When HfZrNi4 (F-43m) is calculated with r²SCAN, the DOS near E_F (about ±0.2 eV) is 0.740 states/eV per atom.

When CO2 (P42/mnm) (at a pressure of 2 GPa) is calculated with r2SCAN+rVV10, the m_e* is 0.82 m₀.

We ran rVV10 on WNbS2Se2 (P-3m1) and found that its formation energy is -0.82 eV atom⁻¹.

When Na2BePbP2 (P3m1) (-1% biaxial strain in the (0001) plane) is calculated with GGA-PBEsol, the volume per atom is 21.2 Å^3/atom.

We ran DFT-LDA on SnBr2 (P-3m1) and found that its theoretical minimum direct band gap is 1.626 eV. As measured, SnBr2 (Pnma) has a band gap of 3.4 eV (powder, 300 K, diffuse reflectance).

We ran r²SCAN on RuCoFeGe (R3m) (remark: doubtful) and found that its energy relative to the P3m1 ordering with 33% unlike pairs is 6.099 meV atom⁻¹.

We ran RPA@PBEsol on Al5Co (P-62m) (remark: doubtful: it includes the strain energy of another functional's geometry) and found that its formation energy is -0.06 eV atom⁻¹.

We ran HSE on thortveitite-type Mg2As2O7 ([010] axis strained by +2%, remaining dimensions unchanged) and found that its theoretical band gap is 5.27 eV.

We ran r²SCAN on SrZnGe2O6 (R-3) and found that its θ_D from elastic constants is 471.5 K.

When Hf2SiGeO8 (I-4m2) is calculated with r²SCAN, the isotropic shear modulus μ (Hill approximation) is 106.6 GPa, the Young's modulus (Voigt–Reuss–Hill average) is 277.6 GPa, the c11 is 427.4 GPa, the c12 is 83.90 GPa and the c13 is 154.1 GPa.

We ran HISS on Cr2LaSiGeC (P4mm) and found that its theoretical band gap is 0.00 eV.

We ran PET-MAD-S 1.6 (machine-learned potential) on AlPt2Ti (P4/mmm) ((001) in-plane biaxial strain of -3%, no out-of-plane cell relaxation) and found that its strain energy is 36.88 meV atom⁻¹ and its ⟨σ_∥⟩ (tension positive) is -14.42 GPa.

When NbReSTe3 (P3m1) is calculated with PET-OMat-S (machine-learned potential) (remark: doubtful: it includes the strain energy of another functional's geometry), the formation energy is -0.20 eV atom⁻¹.

When AlCr2YO6 (R3) is calculated with r²SCAN, the c44 is 112.0 GPa, the largest atomic spin magnetic moment is 2.583 μB, the ν (Hill average) is 0.293, the polycrystalline longitudinal sound velocity is 8.184 km/s, the shear sound speed (polycrystalline) is 4.430 km/s and the θ_D from elastic constants is 674.9 K.

When O3-CoNaO2 (R-3m) is calculated with GGA-PBEsol, the m_e* is 1.06 m₀.

When PbZrO3 (Amm2) is calculated with DD-r2SCANH, the theoretical minimum direct band gap is 4.570 eV.

When Ca2Al2O5 (Immm) is calculated with evGW0@r2SCAN, the theoretical band gap is 4.91 eV.

When Sr4N2BrI (R-3m) is calculated with r²SCAN, the lattice parameter a is 3.980 Å, the unit-cell parameter c is 45.26 Å, the ρ is 4.697 g/cc and the nearest-neighbor distance averaged over all atoms is 2.829 Å.

When Ga7NP6 (R3m) is calculated with MACE-MPA-0 (machine-learned potential), the volume per atom is 19.6 Å^3/atom.

When InHgAsS (R3m) is calculated with HSE, the formation energy is -0.33 eV atom⁻¹.

We ran r2SCAN+rVV10 on TiSe2 (R-3m) ((0001) biaxial strain, ε = +1.6%) and found that its Fermi velocity averaged over the Fermi surface is 3.120 10⁵ m/s.

When C10H12N2O8Te2 (P-1) is calculated with DFT-LDA (remark: doubtful: it includes the strain energy of another functional's geometry), the formation energy is -0.38 eV atom⁻¹.

When In2ScSiS2 (C2/c) (at a pressure of 4 GPa) is calculated with r²SCAN, the lattice parameter a is 6.593 Å, the b-axis lattice constant is 12.60 Å, the unit-cell parameter c is 6.413 Å, the ρ is 4.903 g/cc, the nearest-neighbor distance averaged over all atoms is 2.632 Å and the shortest In nearest-neighbour distance is 2.683 Å.

We ran vdW-DF-C09 on Ag2MnF6 (C2/m) and found that its largest atomic spin magnetic moment is 2.716 μB.